Calculated properties

Au₃Sn (Fm3̄m) by PBEsol => near-Fermi-level density of states (DOS, window half-width ≈ 0.2 eV) 0.207 states/eV per atom, mean magnitude of the group velocity on the Fermi surface 11.09 10⁵ m/s, C11 115.4 GPa, C12 127.9 GPa, C44 23.59 GPa
Ge₃SeTe₂ (Pmmn), uniaxial strain ε = +2.4% along [100] by TPSS => theoretical minimum direct band gap 0.568 eV
Lu₂Ru₂O₇ (Fd3̄m) by MACE-MPA-0 (machine-learned potential) => mean atomic volume 12 Å3/atom
Cs₄K₂SbP (P6̄m2) by r2SCAN => mean atomic volume 47 Å3/atom
Y₄HfZr₃O₁₄ (R3̄m) by r2SCAN (remark: doubtful) => direction-averaged hole mass m_h (harmonic mean) 0.910 m₀
Co2Pt2Ni7 (C2/m) by PBEsol => mean atomic volume 11 Å3/atom
C₁₆H₂₄Cl₂N₂O₄ (P1̄), (001) plane strained biaxially by +1% by rVV10 => mean atomic volume 9 Å3/atom [experiment: unstrained C16H24Cl2N2O4 (P-1): volume = 8.71 Å³/atom (100 K, diffraction)]
NaLiHgTe₂ (I4̄m2) by AM05 => electron effective mass 0.07 m₀
W₃Co₂Cu₃ (P6̄2m), cell parameters taken from Ti₃Co₂Cu₃ by r2SCAN => theoretical bandgap energy 0.0 eV
KNiCl₃ (potassium nickel trichloride) (Pm3̄m) by r2SCAN (remark: not the ground state; doubtful) => ρ_calc 3.220 g/cm³, mean NN distance 2.556 Å, lattice parameter a 4.722 Å, average nearest-neighbor distance at the 6-coordinate Ni site 2.361 Å
Mg₃Cd₂ZnTe₆ (P4̄m2), uniaxial strain ε = +1.5% along [001] by HSE06 => lattice parameter a 4.524 Å, c-axis length 19.65 Å, ρ_calc 4.662 g/cm³, mean NN distance 2.777 Å, shortest Zn–neighbor distance in the first coordination shell 2.703 Å, maximum first-shell bond length around zinc 2.703 Å
CrPt₄Ni₃ (I4/mmm), uniaxial strain ε = -2.4% along [001] by PBEsol => mean atomic volume 13 Å3/atom
Mn₆FeInO₂ (Fm3̄m) by HSE06 => magnetic moment 2.7 μB per atom
Fe₄IrPd₃ (P4/mmm) by HSE06 => theoretical bandgap energy 0.0 eV
Mg₂ZrVN₄ (P2/m) by r2SCAN => mean atomic volume 10 Å3/atom
C₁₀H₄Br₂N₄S₄ (P2₁/c) by LDA => theoretical bandgap energy 1.2 eV
Ca₃Ag₃SbP₂ (P6̄) by PBEsol => C44 43.62 GPa, Poisson's ratio (Hill) 0.257, longitudinal sound speed in the polycrystalline material 4.707 km s⁻¹, speed of sound (shear waves, polycrystal) 2.692 km s⁻¹, Debye temperature from elastic constants 324.2 K
HfCl₄ (hafnium tetrachloride) (P2/c), (001) plane strained biaxially by -1% by rev-vdW-DF2 => electron effective mass 2.45 m₀
GaP (gallium(III) phosphide) (Pa3̄) by r2SCAN => bulk modulus K 82 GPa [experiment: GaP (zincblende, F-43m): bulk modulus = 88.7 GPa]
Ti6O (P-31c), +1.2% biaxial strain in the (10-10) plane by PBEsol => mean atomic volume 15 Å3/atom [experiment: unstrained Ti6O (P-31c): volume = 15.49 Å³/atom (diffraction)]
Fr₂HfH₆ (P3̄m1) by SCAN => formation energy per atom -0.2 eV atom⁻¹
Cs₂BaZn₂Te₄ (C2/m) by BEEF-vdW => formation energy per atom -1.0 eV atom⁻¹
MoCoGaC (P6̄m2) by LDA (remark: doubtful: it includes the strain energy of another functional's geometry) => formation energy per atom -0.1 eV atom⁻¹
AuS₂Cl (C222₁), uniaxial strain ε = +0.5% along [100] by TASK => theoretical bandgap energy 1.5 eV